Task: estimate the SevenNet-0+D3(BJ) (machine-learned potential) result for Bi3SbTe6 (space group R3m) (-0.8% (0001) biaxial strain).
Answer: volume 32.8 Å³/atom

Task: estimate the rev-vdW-DF2 result for VSn2S5Se (space group P3m1) (-0.8% strain applied along the [1-100] axis).
Answer: mean transverse strain 0.226 %

Task: estimate the PBE0@PBE result for GaAlO3 (space group Cm).
Answer: calculated smallest direct gap 5.907 eV
Measurements on GaAlO3 (alloy, R-3c) find a band gap of 6.45 eV (film, XPS energy-loss onset).

Task: estimate the r2SCAN result for Y2CdS4 thiospinel (P = 1.5 GPa) (remark: without LO-TO splitting).
Answer: top optical phonon 346 cm-1

Task: estimate the MACE-MPA-0 (machine-learned potential) result for double perovskite LiLa2RuO6 (+0.75% strain applied along the [010] axis) (remark: not the ground state).
Answer: energy relative to the unstrained cell 0.154 meV/atom and uniaxial stress, positive in tension 0.503 GPa

Q: What does PBE+D3(BJ) give for ZrPtS4 (space group P2/m) (-4.5% strain along [010], no Poisson relaxation)?
A: The mean distance to the nearest neighbour is 2.436 Å, the shortest distance from Pt to its first shell of neighbours is 2.399 Å and the longest distance from Pt to its first shell of neighbours is 2.444 Å.

Task: estimate the SevenNet-l3i5 (machine-learned potential) result for Sr3PbTi2O9 (space group P4/mmm).
Answer: lowest optical phonon at the zone centre (negative if imaginary) -248.4 cm⁻¹

Q: What does PBEsol give for cubic fluorite SnO2?
A: The shear modulus (Hill average) is 53.15 GPa, the Young's modulus (Hill average) is 145.2 GPa, the elastic constant C11 is 448.6 GPa, the elastic constant C12 is 46.02 GPa, the elastic constant C44 is 11.70 GPa and the Poisson's ratio (Hill average) is 0.366.
As measured, SnO2 (P42/mnm) has a shear modulus of 101.7 GPa, a Young's modulus of 262 GPa (single crystal, Voigt-Reuss-Hill average of ultrasonic elastic constants) and a Poisson's ratio of 0.29 (298 K).

Q: What does PBE give for PdNiGe (space group P63/mmc) (remark: doubtful: it includes the strain energy of another functional's geometry)?
A: The energy of formation is -0.20 eV/atom.

Task: estimate the PBE result for tetragonal BaO2 (space group I4/mmm).
Answer: static permittivity 18.4
In the lab, BaO2 (I4/mmm) shows a static permittivity of 10.7 (298 K, at 2 MHz).

Q: What does PBE give for TaTe4 (space group P4/mcc)?
A: The lowest optical phonon at the zone centre (negative if imaginary) is 63.05 cm⁻¹.

Task: estimate the PET-OMat-S (machine-learned potential) result for La2PdNiSi4 (space group Amm2) (remark: without LO-TO splitting).
Answer: top optical phonon 392 cm-1

Task: estimate the rev-vdW-DF2 result for GaB5N6 (space group P-62m).
Answer: volume 9.6 Å³/atom

Q: What does PBEsol give for Ge2PbC3 (space group P3m1) (-1.5% strain applied along the [0001] axis)?
A: The calculated band gap is 0.00 eV.

Task: estimate the r2SCAN result for GaAlBAs3 (space group P3m1).
Answer: elastic constant C13 40.57 GPa, elastic constant C33 206.0 GPa, elastic constant C44 49.79 GPa, Poisson's ratio (Hill average) 0.232, Vickers hardness (empirical estimate) 8.362 GPa and longitudinal speed of sound in a polycrystal 5.842 km/s

Q: What does r2SCAN give for CoSO4 (space group Cmcm) (FM spin arrangement)?
A: The net moment is 0.50 μB/atom.

Task: estimate the HSE06@PBE result for a nanosheet of BiSbTe3 (strained +1% along both in-plane axes).
Answer: calculated smallest direct gap 1.436 eV

Task: estimate the PBE result for β′-CuZn (remark: doubtful: it includes the strain energy of another functional's geometry).
Answer: energy of formation -0.09 eV/atom
Experiment gives it a formation enthalpy of -23.9 kJ/mol.

Task: estimate the HSE06@PBE result for ordered WS1.5Se0.5 (space group Cm) (-0.5% strain applied along the [010] axis).
Answer: calculated band gap 1.35 eV

Task: estimate the PET-OMAD-S (machine-learned potential) result for AuGaNI (space group R3m).
Answer: volume 20.6 Å³/atom

Task: estimate the PBEsol result for Fe3Co (space group Cmmm) (+1.6% strain along [100], no Poisson relaxation).
Answer: net moment 2.26 μB/atom
Experiment gives unstrained Fe3Co (phase not stated) a saturation moment per atom of 2.5 μB (approximate peak value of Fe-Co alloys near this composition).

Task: estimate the LDA result for PbSnS2 (space group P21/c) (remark: doubtful: the k-points may have missed a band edge, or a crossing of bands).
Answer: mean electron mass 0.22 m_e

Q: What does PBE+D3(BJ) give for CuC5N3H4S (space group P21) (P = 2 GPa) (remark: doubtful)?
A: The hole mass (harmonic mean over directions) is 1.440 m_e.

Task: estimate the r2SCAN result for WMo2Si6 (space group C222) (+2% uniaxial strain along [100]).
Answer: energy relative to the unstrained cell 6.314 meV/atom and uniaxial stress, positive in tension 7.429 GPa